Calculated properties

| crystal | space group | case | method | remark | result | measured |
|---|---|---|---|---|---|---|
| cubic ordered In0.75Al0.25Sb | No. 215 | - | G₀W₀@r²SCAN, with spin-orbit coupling where it matters, at 300 K | - | valence-band density of states mass from G₀W₀ 0.57 m0 | - |
| CaFe2O4-type strontium yttrium oxide | - | temperature: 300, mass of: Sr, mass: 40.1 | Boltzmann equation in r²SCAN, with Sr's mass set to 40.1 | - | wave-like tunneling fraction of the lattice thermal conductivity at 300 K from the Boltzmann transport equation in r2SCAN with the mass of one element altered 10.70 %; four-phonon scattering fraction for heat-carrying modes at 300 K from the Boltzmann transport equation with r2SCAN and an altered atomic mass for one element 10.5 %; phonon MFP at 50% κL accumulation at 300 K from the r2SCAN BTE with the atomic mass of one element modified 20.4 nm; BTE-calculated LTC along the a axis at 300 K using r2SCAN with one element assigned a different mass 3.22 W/mK; κl,b (300 K, BTE, r2SCAN, mass substitution on one element) 8.12 W/mK; κL along c at 300 K (r2SCAN BTE, mass of one atomic species changed) 3.08 W/mK | - |
| spinel magnesium orthogermanate | - | - | r²SCAN0, of the electrons alone, at long wavelengths | - | birefringence Δn 0.000; RI 1.722 | refractive index = 1.768 (spinel, at 589 nm) |
| tetragonal Zn3BeTe4 | No. 121 | carriers: both | PBEsol, with HSE06's band energies | - | momentum scattering time of holes 43 fs; abs(S) at nh = 10¹⁸ cm⁻³ (same model) 410 μV/K; percentage of hole resistivity due to acoustic phonon scattering (rounded to the nearest 5%) 10 %; density of states effective mass m*d of holes from HSE06 bands 0.58 m0; ambipolar charge-carrier mobility (μ_amb) 246.9 cm²/Vs | - |
| orthorhombic Sn2MoO6 | No. 65 | - | HSE06 hybrid DFT | - | net spin moment 0.0 μB/atom | - |
| langasite Ba3Fe3NbSi2O14 | - | - | r²SCAN+U | without scattering by spins | κph,a (300 K, r2SCAN+U BTE) 1.70 W/mK; b-axis lattice thermal conductivity κl at T = 300 K from Boltzmann transport theory at the r²SCAN+U level 1.70 W/mK; κph ∥ c (300 K, BTE, r2SCAN with Hubbard U) 2.70 W/mK; phonon thermal conductivity κph in the direction where it is highest, from the Boltzmann equation with r2SCAN+U at 300 K 2.70 W/mK; average lattice thermal conductivity of the isotopically pure crystal at 300 K (BTE, r2SCAN+U) 2.04 W/mK | - |
| CaBiO3 | P21/c | (110) surface | r²SCAN+rVV10 | - | surface energy 1.0 J/m2 | - |
| orthorhombic Sc2SeS2 | No. 70 | element: S | BSE on r²SCAN | - | BSE core-exciton binding energy of the first S K-edge peak -1.3 eV; S K-edge linear dichroism 0.04 Mb | - |
| monoclinic ZnAl2Se2S2 | No. 5 | - | strained cells' stresses (r²SCAN+rVV10) | - | longitudinal modulus CL as entered in AMSET 91 GPa | - |
| SbI3Br2Cl6 | P-1 | - | HSE06 hybrid DFT | - | calculated Eg 1.8 eV | - |
| rhombohedral mercury(II) arsenate (Hg3(AsO4)2) | No. 166 | - | r2SCAN meta-GGA | - | volume per atom 13 Å³ per atom | Hg3(AsO4)2 (P21/c): volume = 14.58 Å³/atom (298 K, diffraction) |
| ScHfRuRh | F-43m | spin-orbit: if heavy | Ziman's formula (on r²SCAN's electron-phonon coupling, with PBEsol's spin-orbit correction) | - | temperature coefficient of the phonon-limited resistivity at 300 K 0.365 % per K | - |
| tetragonal Na2BaSnS4 | No. 121 | - | r2SCAN meta-GGA | - | shear elastic modulus 13 GPa; Young's modulus 34 GPa | - |
| tetragonal SrAlGeF | No. 129 | - | r2SCAN meta-GGA | - | incompressibility 59 GPa | - |
| trigonal tin ditelluride (SnTe2) | No. 164 | - | HSE06+D3 | - | density ρ 7.16 g cm⁻³; decomposition energy (negative if stable) 53 meV per atom | - |
| rhombohedral As4Te3 | No. 166 | - | r²SCAN+rVV10 | - | volume per atom 26 Å³ per atom | - |